| Crystal | Symmetry | Theory | Remark | E_form [eV per atom] | lab value |
|---|---|---|---|---|---|
| intermetallic HfGaAl | No. 187 | LDA | - | -0.4 | - |
| silver gold selenide Ag3AuSe2 | No. 155 | PBEsol | - | 0.0 | Ag3AuSe2 (I4132): formation enthalpy -77 kJ/mol (at 298 K, by galvanic cell measurements) |
| silver thallium gallium oxide Ag2TlGaO4 | No. 164 | HSE06 | - | -0.8 | - |
| SrNiCuZn | R3m | MACE-MPA-0 (machine-learned potential) | - | -0.2 | - |
| Ca2AsP7 | P1 | PBEsol | - | -0.5 | - |
| Ta2NbRu3Ni3Cu3 | No. 2 | SevenNet-0 (machine-learned potential) | doubtful: it relaxed to a cell whose proportions differ from the given one's by over 8% | -0.1 | - |
| zirconium tin selenide ZrSnSe4 | No. 12 | r2SCAN-L | doubtful: it includes the strain energy of another functional's geometry | -0.9 | - |
| Cs2Ge2O3 | No. 166 | GAM | - | -1.3 | - |
| Al2NP | No. 31 | MS2 | - | -0.9 | - |
| intermetallic VRuIrGa | No. 216 | r2SCAN | - | -0.5 | - |
| Ba3Mg2Cu2P4 | P-3m1 | HSE06 | - | -1.0 | - |
| antiperovskite Sc3SnC | - | optB88-vdW | - | -0.9 | - |